According to TASK, Ba2CaGa2P4 (C2/m, monoclinic) (remark: doubtful) has an orientationally averaged effective hole mass (harmonic average) of 0.897 m₀.

According to HSE06+BSE, a (100) slab of CuOSSc (P4/nmm, tetragonal) (3.6 Å thick layer) has a binding energy of the first direct exciton of 1.286 eV and an energy of the first bright exciton of 1.248 eV.

According to hybrid DFT (HSE06), substitutional silver on the indium site (AgIn) in AuCu3In (C2/c, monoclinic) (substituted fraction x = 1/6) (remark: doubtful: it includes the strain energy of another functional's geometry) has a ΔE_sub of 0.51 eV.

At the DFT (r2SCAN) level, neutral antisite carbon on the chlorine sublattice (CCl) in a sheet of CoC4N2H4Cl2 (calculated in a cell of 26 atoms) (remark: doubtful) shows an ionization potential (IP) of 4.83 eV.

According to MACE-MPA-0 (machine-learned potential), substitutional antimony on the sulfur site (SbS) (site 1 of 7) in S7SeSn2Ta2 (P3m1, trigonal) (substituted fraction x = 1/28) (remark: doubtful: it includes the strain energy of another functional's geometry) has a ΔE_sub of 1.84 eV.

According to hybrid DFT (HSE06), a (11-20) slab of AuNi2Sn4 (R-3m, rhombohedral) (6.3 Å thick layer) (remark: doubtful: it includes the strain energy of another functional's geometry) has a surface energy σ of 0.89 J/m².

According to hybrid DFT (HSE06), a (001) slab of Al8Ir2W (Immm, orthorhombic) (16.5 Å thick layer) has a vacuum work function of 4.85 eV.

According to DFT (PBEsol), Co4Fe4NiRu (Pm, monoclinic) has a ΔH_f of 0.06 eV atom⁻¹.

According to hybrid DFT (HSE06), a neutral gold vacancy (VAu) in AuSiSr (P6_3/mmc, hexagonal) (24-atom host supercell, chemical potentials taken from the elemental phases) (remark: doubtful: it includes the strain energy of another functional's geometry) has an E_f of 2.24 eV.

According to DFT (PBEsol), a (110) slab of InSn2Zr (P4/mmm, tetragonal) (8.2 Å thick layer) has a vacuum work function of 4.07 eV.

According to DFT (PBEsol), a (100) slab of CuOPTh (P4/nmm, tetragonal) (3.9 Å thick layer) has a vacuum work function of 3.87 eV.

According to MEAM (force field), Co3Cu4 (I4mm, tetragonal) has a mean atomic volume of 11.6 A^3/atom.

According to DFT (PBEsol), substitutional nickel on the cobalt site (NiCo) (next to 4 Co, 4 Ru and 4 Ta) in Co3Ru3Ta2 (P4mm, tetragonal) (substituted fraction x = 1/12) has a ΔE_sub of -0.26 eV.

At the DFT (PBEsol) level, Ti substituting for Sc in Sc2Zr3N4 (P-3m1) (1 in 8) (remark: doubtful) shows a ΔE_sub of 0.70 eV.

At the TM level, a (010) film of MgIn3Sn2 (about 14 Å thick (on the ordered crystal's own axes), with Sb for the outermost Sn) shows a vacuum work function of 3.95 eV.

At the HSEsol level, a neutral titanium vacancy (VTi) (4-fold site) in GeSi2Ti6 (P31m, trigonal) (calculated in a cell of 54 atoms) shows a DOS near E_F (about ±0.4 eV) of 0.484 states/eV per atom.

According to hybrid DFT (HSE06), a neutral silver vacancy (VAg) in AgAu2 (Cmcm, orthorhombic) (calculated in a cell of 36 atoms) has a DOS near E_F (about ±0.4 eV) of 0.231 states/eV per atom.

According to HLE17, a (100) slab of AgAl2Ti (I-4m2, tetragonal) (3.9 Å thick layer) has a vacuum work function of 4.21 eV.

At the DFT (r2SCAN) level, the (001) surface of Ag4Cu (C2/c) (4.6 Å film) (remark: doubtful) shows a DOS near E_F (about ±0.2 eV) of 0.254 states/eV per atom.

According to r²SCAN+rVV10, a neutral boron vacancy (VB) in B4H16LiY (P-42m, tetragonal) (44-atom host supercell, chemical potentials taken from the elemental phases) (remark: doubtful: it includes the strain energy of another functional's geometry) has an E_f of 2.81 eV.

According to AM05, the (100) surface of Rh2Pt (Pnma) (8.1 Å film) has a calculated band gap E_g of 0.00 eV.

According to rev-vdW-DF2, Ge4Ga4Bi4Se3S (P3m1) has a ΔH_f of -0.17 eV atom⁻¹.

At the DFT (r2SCAN) level, substitutional potassium on the lanthanum site (KLa) in CaLaSe2 (P4/mmm, tetragonal) (25% K doping) shows a lattice parameter a of 4.294 Å, a unit cell dimension c of 6.085 Å, an average distance from the dopant site to its 6 nearest neighbors of 3.089 Å and a volume change per atom of 2.037 %.

At the hybrid DFT (HSE06) level, melilite-type MgO7Si2Sr2 shows a calculated density of 3.660 g/cc, an average nearest-neighbor distance of 1.804 Å, a lattice parameter a of 8.024 Å, a unit cell dimension c of 5.183 Å and an average nearest-neighbor distance around Sr (CN = 8) of 2.674 Å. Measurements on MgO7Si2Sr2 (P-421m) find a = 8.011, c = 5.164 Å (295 K, powder XRD).